| crystal | space group | system | theory | ΔH<sub>f</sub> [eV/atom] | experiment |
|---|---|---|---|---|---|
| TlScS<sub>2</sub> | #194 | - | r²SCAN | -1.6 | - |
| BaHgSiTe4 | I-4 | - | r²SCAN+rVV10 | -0.7 | - |
| KBaCrF<sub>6</sub> | #216 | - | r²SCAN+U | -3.5 | - |
| HgPt<sub>2</sub>I<sub>6</sub> | #14 | - | r²SCAN+rVV10 | -0.2 | - |
| NiPtAl<sub>4</sub> | #123 | - | r²SCAN | -0.7 | - |
| CuMn<sub>2</sub>F<sub>6</sub> | #2 | - | r²SCAN+U | -2.6 | - |
| ordered Mg<sub>0.25</sub>Zn<sub>0.75</sub>Te<sub>0.25</sub>S<sub>0.75</sub> | #8 | - | r²SCAN+rVV10 | -1.0 | - |
| CaRhTeO<sub>6</sub> | #149 | - | r²SCAN | -1.6 | - |
| V<sub>3</sub>SiB<sub>4</sub> | #166 | - | r²SCAN | -0.6 | - |
| HfAuAl | #186 | no spin | r²SCAN | -0.6 | - |
| Li<sub>2</sub>FeAlO<sub>4</sub> | #31 | - | r²SCAN | -2.4 | - |
| P<sub>4</sub>O<sub>8</sub> | #15 | - | r²SCAN+rVV10 | -1.9 | - |
| Ba3SnRe2O9 | P4/mmm | - | r²SCAN | -2.3 | - |
| LiGa | #194 | - | r²SCAN | -0.2 | LiGa (Fd-3m): formation enthalpy -69 kJ/mol (by direct reaction calorimetry) |
| Cr2TiO5 | Cc | - | r²SCAN+U | -2.7 | - |
| Re<sub>3</sub>Te<sub>4</sub>Br | #2 | - | r²SCAN+rVV10 | -0.2 | - |